## Y3Cu4Ge4 (Immm), uniaxial strain ε = +3% along [001]
GGA-PBEsol results
volume per atom: 17.3 Å3/atom

## KP6 (Pm-3m)
r²SCAN results
volume per atom: 32.2 Å3/atom

## ordered In0.8Ga0.2N (R-3m)
GGA-PBEsol results
volume per atom: 11.9 Å3/atom

## Sr2MgNbO6 (C2/m), biaxially strained by -3% in the (001) plane
PET-OMat-S (machine-learned potential) results
volume per atom: 12.8 Å3/atom

## Ti (Fm-3m)
r²SCAN results
volume per atom: 17.4 Å3/atom
experimental value: Ti (P63/mmc): volume = 17.66 Å³/atom (diffraction)

## MoP2 (C2/m), -1.2% uniaxial strain along [001]
r2SCAN+SOC results
volume per atom: 14.6 Å3/atom

## RbRuS2 (C2/c), under an applied pressure of 1.5 GPa
GGA-PBEsol results
volume per atom: 23.6 Å3/atom

## MgTe (P42/mnm), -0.5% uniaxial strain along [100]
HSE results
volume per atom: 35.1 Å3/atom
experimental value: unstrained MgTe (P63mc): volume = 33.00 Å³/atom (diffraction)

## NaTaSe3 (Pnma), under an applied pressure of 3 GPa
PET-OMat-S (machine-learned potential) results
volume per atom: 24.2 Å3/atom

## Tl2WBr6 (Fm-3m)
r²SCAN results
volume per atom: 30.7 Å3/atom

## LuCuBi2 (P4/nmm)
SevenNet-0 (machine-learned potential) results
volume per atom: 24.0 Å3/atom

## Cd3Be2Se4Te (R3m), +2% uniaxial strain along [0001]
r²SCAN results
volume per atom: 25.4 Å3/atom

## Zn2PN3 (Cmc21), -1% biaxial strain in the (001) plane
HSE results
volume per atom: 10.3 Å3/atom

## GaSnBi (I4mm), -0.5% biaxial strain in the (100) plane
HSE results
volume per atom: 25.5 Å3/atom

## InGaSb2 (R-3m)
DFT-LDA results
volume per atom: 24.8 Å3/atom

## LiLuNiGe (F-43m)
MS1 results
volume per atom: 14.5 Å3/atom

## ordered HgSe0.2Te0.8 (I-4m2)
DFT-LDA results
volume per atom: 32.7 Å3/atom

## BaSr3O3 (Imm2), biaxially strained by +1% in the (001) plane
GGA-PBEsol results
volume per atom: 27.1 Å3/atom

## Y2WMoSi2C (Cm)
GGA-PBEsol results
volume per atom: 17.2 Å3/atom

## ordered TlLiSe0.5Te0.5 (P4mm)
vdW-DF3-opt1 results
volume per atom: 25.4 Å3/atom

## BaLiZnAl (R3m)
GAM results
volume per atom: 26.1 Å3/atom

## C14H4S12 (P-1), +1.2% biaxial strain in the (010) plane
r2SCAN+D3(BJ)-ATM results
volume per atom: 15.6 Å3/atom
experimental value: unstrained C14H4S12 (P-1): volume = 15.67 Å³/atom (292 K, diffraction)

## AuAs3O6 (P2/m)
GGA-PBEsol results
volume per atom: 13.1 Å3/atom

## Zr2TiV6Mn3 (Immm), +1% uniaxial strain along [001]
GGA-PBEsol results
volume per atom: 13.8 Å3/atom